Computed values

formula & space group & system & experiment & theory & remark & result \\
\hline
Hf2Ta3VC6 & P3m1 & - & - & HISS & - & density of states within about 0.4 eV of the Fermi level 0.221 states/eV per atom \\
Pt₄GaSn & #123 & Cd_Ga, on 1 of 4 sublattice sites & - & PET-MAD-S 1.6 (machine-learned potential) & - & substitution energy 2.1 eV \\
MnFePdNi & #156 & - & - & DFT-PBEsol & doubtful & density of states within about 0.4 eV of the Fermi level 1.173 states/eV per atom; spin polarisation near the Fermi level 2.79 %; largest spin moment on one atom 1.574 μB \\
In₂Al₂P₃As & #8 & - & - & DFT-HSE06 & - & calculated band gap 1.6 eV \\
Y3CuO6 & P-1 & Er substituting for Y (6-fold site), 1 in 9 & - & DFT-PBEsol & - & calculated gap between filled and empty levels 0.058 eV \\
tetragonal SrTiO₃ & #140 & Cu_Ti, on 1 of 8 sublattice sites & undoped SrTiO3 (perovskite, I4/mcm): band gap = 3.26 eV (single crystal, 3 K, optical absorption) & DFT-HSE06 & - & calculated widest gap near the Fermi level 1.919 eV; calculated gap between filled and empty levels 0.000 eV \\
Ca₂PbI₆ & #166 & neutral V_I (site 1 of 3), supercell of 36 atoms & - & HSE06+D3(BJ) & - & calculated widest gap near the Fermi level 2.429 eV; calculated gap between filled and empty levels 0.670 eV; net spin moment of the cell 1 μB; largest spin moment on one atom 0.041 μB \\
LuNbO₄ & #141 & - & - & HSE06+BSE & doubtful & binding energy of the lowest direct exciton 0.730 eV; energy of the lowest bright exciton 5.245 eV \\
GdHg & #221 & - & - & DFT-r2SCAN & - & density of states within about 0.2 eV of the Fermi level 0.763 states/eV per atom; mean Fermi velocity 4.287 10⁵ m/s; spin polarisation near the Fermi level 26.37 %; largest spin moment on one atom 7.443 μB \\
GdAl₂Si₂ & #164 & Y_Gd, on 1 of 6 sublattice sites & - & PBEsol+U & - & density of states within about 0.4 eV of the Fermi level 0.316 states/eV per atom; spin polarisation near the Fermi level 6.12 %; net spin moment of the cell 35.83 μB; largest spin moment on one atom 6.926 μB \\
Mg₂NiTe₃ & #182 & - & - & MACE-MPA-0 (machine-learned potential) & not the ground state & highest zone-centre vibration of the computed cell 252.6 cm⁻¹ \\
Li₄Rh₂AlGa & #115 & - & - & DFT-r2SCAN & - & volume 13 Å³/atom \\
SbAsTe₃ & #12 & - & - & r²SCAN+D4 & doubtful: it includes the strain energy of another functional's geometry & energy of formation 0.0 eV/atom \\
MgCdZn₂O₄ & #111 & neutral V_Zn, supercell of 32 atoms & - & DD-r²SCANH & - & calculated widest gap near the Fermi level 1.642 eV; net spin moment of the cell 2 μB; largest spin moment on one atom 0.403 μB \\
ZrP₂O₆F₂ & #164 & free-standing 2D crystal, thickness of 2 layers & - & OFR2 & - & calculated band gap 4.3 eV \\
BaRh2Zn & R3m & (11-20) surface, 6.6 Å film & - & HISS+SOC & - & work function 2.9 eV \\